Calculated properties

formula, symmetry, case, theory, remark, E_vac − E_CBM [eV], expt.
Sb2Te3, "R-3m, no. 166", "2D form, 2-layer", revPBE+D3(BJ), -, 3.41, -
InGa2Al2P5, Imm2, "(100) surface, 5.9 Å film", SCAN, -, 5.06, -
ZnMg2O3, -, "(001) surface slab, roughly 9 Å in thickness, corresponding to a {110} face of the cubic parent", DFT-LDA, -, 3.24, -
MgI2, -, 2D form, HSE06 hybrid DFT, -, 2.42, -
GaScN2, "P3m1, no. 156", "(11-20) surface plane, 8.4 Å thick film", r2SCAN meta-GGA, -, 2.30, -
CdI2-type HfS2, -, "2D form, 2-layer", DFT-LDA, -, 5.48, -
AlN, -, "(10-10) surface plane, 10.8 Å thick film", GGA-PBEsol, -, 3.04, "AlN (wurtzite, P63mc): electron affinity = 1.9 eV (298 K)"
AgCoY2Sb2, "R3m, no. 160", "(11-20) surface plane, 4.6 Å thick film", GGA-PBEsol, -, 3.38, -
Ge5SiC2, "P3m1, no. 156", "(11-20) surface plane, 3.6 Å thick film", GGA-PBE, -, 4.15, -
GaSe, P-6m2, "sheet, 1 layer", DFT-LDA, -, 4.20, GaSe (phase not stated): electron affinity = 3.35 eV
wurtzite InAs, "P6_3mc, no. 186", "(10-10) surface plane, 7.4 Å thick film", HSE06+D3(BJ), -, 3.82, "InAs (cubic, F-43m): electron affinity = 4.9 eV"
TlI, "Cmcm, no. 63", "2D form, 2-layer", HSE06@PBE, -, 2.63, TlI (Cmcm): electron affinity = 3 eV
YLaGeI2, "R3m, no. 160", "2D form, layer number N = 1", PBE+D3(BJ), doubtful, 4.53, -
anhydrite (CaSO4), -, "(100) surface plane, 7.0 Å thick film", DFT-LDA, -, 2.05, -
rock-salt RbF, "Fm-3m, no. 225", "(001) surface plane, 17.2 Å thick film", GGA-PBE, -, 0.80, -
SnGeSe2, "Pmc2_1, no. 26", "2D form, 2-layer", DFT-LDA, doubtful, 4.29, -
Zn2STe, "R3m, no. 160", "(11-20) surface plane, 6.1 Å thick film", HSE06@PBE, -, 3.49, -
ScKRb2H6, "Fm-3m, no. 225", "(110) surface plane, 13.0 Å thick film", GGA-PBE, -, 1.91, -
Na4SnS4, P-421c, "(001) surface, 14.0 Å film", GGA-PBE, -, 3.85, -
MgO, -, "(001) film, about 8 Å thick", WC, -, 1.43, -
Cu2O, "Pn-3m, no. 224", "(111) surface plane, 12.2 Å thick film", GGA-PBEsol, -, 4.33, "Cu2O (cuprite, Pn-3m): electron affinity = 3.2 eV"
ZnMgO2, "P3m1, no. 156", "(11-20) surface plane, 6.6 Å thick film", HSE06+D3(BJ), -, 3.13, -
Na2BrCl, "P4/mmm, no. 123", "(110) surface plane, 14.4 Å thick film", PBE+D3, -, 2.05, -
t-HfO2, -, "(101) surface plane, 11.7 Å thick film", rSCAN, -, 2.39, HfO2 (phase not stated): electron affinity = 2.5 eV
In2WO6, P42/mnm, "(001) surface, 4.8 Å film", GGA-PBE, -, 4.25, -
NbTaAs2, "Imm2, no. 44", "(010) surface plane, 3.4 Å thick film", LAK, -, 4.86, -
wurtzite ZnO, P63mc, "(10-10) surface, 8.4 Å film", HSE06@PBE, -, 4.66, "electron affinity = 4.6 eV (single crystal, (10-10) face, sputtered and annealed, extrapolated to time zero after annealing, ARUPS)"
SnGeSeTe, "R3m, no. 160", "(11-20) surface plane, 8.5 Å thick film", HSE06@PBE, -, 3.85, -
orthorhombic BaI2, "Pnma, no. 62", "(010) surface plane, 5.4 Å thick film", optB88-vdW, -, 2.53, -
SrCl2, "Pnnm, no. 58", "(100) surface plane, 9.9 Å thick film", r2SCAN meta-GGA, -, 2.03, -
Sn, Ia-3, "(110) surface, 5.6 Å film, hydrogen-capped", GGA-PBEsol, -, 3.84, -
Sb4S3Te3, -, "neutral V(S) (3-fold site) in a sheet, 20 atoms per supercell", HSE06@PBE, -, 4.35, -